Calculated properties

CaZrN2 (R-3m), no spin by r2SCAN => volume 13.3 A^3/atom
KOsSbO6 (Imma) by r2SCAN => calculated band-gap energy 0.00 eV
Co4NiRh (P2_1/m) by r2SCAN => density ρ 9.74 g/cm3, decomposition energy ΔE_d (compound minus competing phases) 13 meV/atom, cohesive energy 4.84 eV atom⁻¹, D(E_F) 0.64 per eV per atom
Ba4CoZnAs4 (P-1) by r2SCAN => volume 30.4 A^3/atom
Mn(OH)3·H2O (Pc) by r²SCAN+rVV10 => volume 7.0 A^3/atom
AmAsS (P4/nmm) by r2SCAN => volume 21.5 A^3/atom
LaHfTaO6 (P312) by PBE => E_f -3.28 eV atom⁻¹
LaRh2Si2 (I4/mmm) by r2SCAN => shear modulus 83 GPa, Young modulus 205 GPa
Sc2SnF8 (P4/nmm) by r²SCAN+rVV10 => compression modulus 27 GPa
K2Na2Au3 (P6/mmm) by PBE => net magnetization 0.00 Bohr magnetons per atom
PbSnTa2O8 (Cc), spin-paired calculation by r²SCAN+rVV10 => volume 12.9 A^3/atom
CsDyZnSe3 (Cmcm) by GW (G0W0@r²SCAN) (remark: 4f levels left out) => calculated band-gap energy 3.79 eV
YCo2O4 (I4_1/a) by r2SCAN => E_f -2.13 eV atom⁻¹
NaCrAs (Pnma) by r²SCAN+rVV10 => E_f -0.40 eV atom⁻¹
Rh5Be4Ge (P4/nmm) by r2SCAN => density ρ 9.23 g/cm3, decomposition energy ΔE_d (compound minus competing phases) 2 meV/atom, cohesive energy 5.30 eV atom⁻¹, D(E_F) 0.25 per eV per atom
HP-Bi2O3 (P31c), compare: structure by PBE => DFT-PBE energy gap E_g 1.64 eV; vs observed: Bi2O3 (δ): band gap = 2.75 eV (indirect)
NaAgSnTe2 (P4/nmm) by HSEsol => calculated minimum direct band gap 0.84 eV, density ρ 6.09 g/cm3, decomposition energy ΔE_d (compound minus competing phases) 17 meV/atom
RbLaW2O8 (P4/nnc) by HSE06 => volume 16.8 A^3/atom; vs observed: RbLaW2O8 (C2/m): volume = 14.68 Å³/atom (diffraction)
Ca(NH2)2 (I4_1/amd) by an optimally tuned hybrid => calculated band-gap energy 5.92 eV
Na2NiO2 (I4/mmm) by r²SCAN+rVV10 => E_f -1.35 eV atom⁻¹
RbAuAs2 (Cmce) by r²SCAN+rVV10 => volume 27.6 A^3/atom
Rb2RuTaO6 (Imma) by r²SCAN+rVV10 => max. AM spin splitting 0.31 eV, average altermagnetic (AM) splitting of opposite-spin bands 0.052 eV, altermagnetic (AM) stabilisation energy ΔE = min(E_non-AM) − min(E_AM) 1.7 meV per magnetic atom
Li4SiO4 (C2) by r2SCAN => net magnetization 0.00 Bohr magnetons per atom
Ca2OsH6 (Fm-3m) by r2SCAN => density ρ 4.89 g/cm3, decomposition energy ΔE_d (compound minus competing phases) -257 meV/atom, cohesive energy 3.63 eV atom⁻¹